Sn₃GeO₈ (space group P2, monoclinic) by GGA-PBE (remark: doubtful: it includes the strain energy of another functional's geometry) -> heat of formation -1.59 eV per atom
La₂NiAlO₆ (space group P4/mmm, tetragonal) by GGA-PBEsol -> heat of formation -2.86 eV per atom
CoCu2Al2 (space group Imm2) by GGA-PBEsol -> heat of formation -0.15 eV per atom
W₂S₃Se (space group P3m1, trigonal) by DFT-LDA (remark: doubtful: it includes the strain energy of another functional's geometry) -> heat of formation -0.92 eV per atom
Zn4SSeTe2 (space group P-42m) by PBEsol+D3(BJ) (remark: doubtful: it includes the strain energy of another functional's geometry) -> heat of formation -0.48 eV per atom
Pb₂ZrSnO₆ (space group P4mm, tetragonal) by r2SCAN meta-GGA -> heat of formation -2.19 eV per atom
wurtzite CdSe (space group P6₃mc, hexagonal) by GGA-PBEsol -> heat of formation -0.56 eV per atom; vs measured: formation enthalpy -144.8 kJ/mol
PbZrNAs (space group P3m1) by PET-OMAD-S (machine-learned potential) -> heat of formation -0.48 eV per atom
CdSiS3, sheet by SevenNet-0 (machine-learned potential) (remark: doubtful: it includes the strain energy of another functional's geometry) -> heat of formation -0.27 eV per atom
InGa₂N₃ (space group C222, orthorhombic) by GGA-PBEsol -> heat of formation -0.34 eV per atom
TaMoSeTe3 (space group P-3m1) by rev-vdW-DF2 -> heat of formation -0.35 eV per atom
Ta₂MoN₃ (space group P6̄, hexagonal) by WC (remark: doubtful: it includes the strain energy of another functional's geometry) -> heat of formation -0.97 eV per atom
KLaSn2O6 (space group Fm-3m) by PBEsol+D3(BJ) (remark: doubtful: it includes the strain energy of another functional's geometry) -> heat of formation -2.20 eV per atom
MnReS4 (space group P2/m) by LAK (remark: doubtful: it includes the strain energy of another functional's geometry) -> heat of formation -0.30 eV per atom
HfZr₂SiN₂ (space group Amm2, orthorhombic) by SevenNet-l3i5 (machine-learned potential) -> heat of formation -1.03 eV per atom
willemite-II Si₃N₄ (space group I4̄3d, cubic) by DFT-LDA (remark: doubtful: it includes the strain energy of another functional's geometry) -> heat of formation -1.40 eV per atom; vs measured: Si3N4 (P63): formation enthalpy -828 kJ/mol, or -1.226 eV/atom (powder, 298.15 K, fluorine combustion calorimetry)
PdNiBi₂ (space group P3̄m1, trigonal) by MACE-MPA-0 (machine-learned potential) -> heat of formation -0.18 eV per atom
TaMoS₂Se₂, sheet by GGA-PBE -> heat of formation -0.85 eV per atom
ZrTiVN3 (space group P3m1) by GGA-PBE -> heat of formation -1.43 eV per atom
GeH₂ (space group P2₁2₁2₁, orthorhombic) by rev-vdW-DF2 -> heat of formation 0.34 eV per atom
TaMoCo₆ (space group P4/mmm, tetragonal) by GGA-PBEsol -> heat of formation -0.17 eV per atom
Zn4SSe2Te (space group Pmm2) by GGA-PBE (remark: doubtful: it includes the strain energy of another functional's geometry) -> heat of formation -0.63 eV per atom
Lu2ScMg9 (space group P-3m1) by PW91 (remark: doubtful: it includes the strain energy of another functional's geometry) -> heat of formation -0.02 eV per atom
K₂TaNbO₆ (space group P4/mmm, tetragonal) by r2SCAN meta-GGA (remark: doubtful: it includes the strain energy of another functional's geometry) -> heat of formation -2.88 eV per atom
CuTiN₂ (space group P6₃/mmc, hexagonal) by PET-OMat-S (machine-learned potential) -> heat of formation -0.32 eV per atom
W₃Nb (space group Pm3̄m, cubic) by PET-OMAD-S (machine-learned potential) -> heat of formation 0.50 eV per atom
PbCaSn₂O₆ (space group P4/mmm, tetragonal) by SevenNet-l3i5 (machine-learned potential) -> heat of formation -1.71 eV per atom
WSSe (space group P6̄m2, hexagonal) by GGA-PBE (remark: doubtful: it includes the strain energy of another functional's geometry) -> heat of formation -0.68 eV per atom
Ta₂VCN₂ (space group Pm, monoclinic) by MACE-MPA-0 (machine-learned potential) -> heat of formation -0.65 eV per atom
W₂Mo₂Ge₃Si₅ (space group Pm, monoclinic) by r2SCAN meta-GGA -> heat of formation -0.22 eV per atom
HgZnO₂ (space group P3m1, trigonal) by GGA-PBE (remark: doubtful: it includes the strain energy of another functional's geometry) -> heat of formation -0.72 eV per atom
AlB₃As₄ (space group P6̄m2, hexagonal) by PET-OMat-S (machine-learned potential) (remark: doubtful: it includes the strain energy of another functional's geometry) -> heat of formation 0.69 eV per atom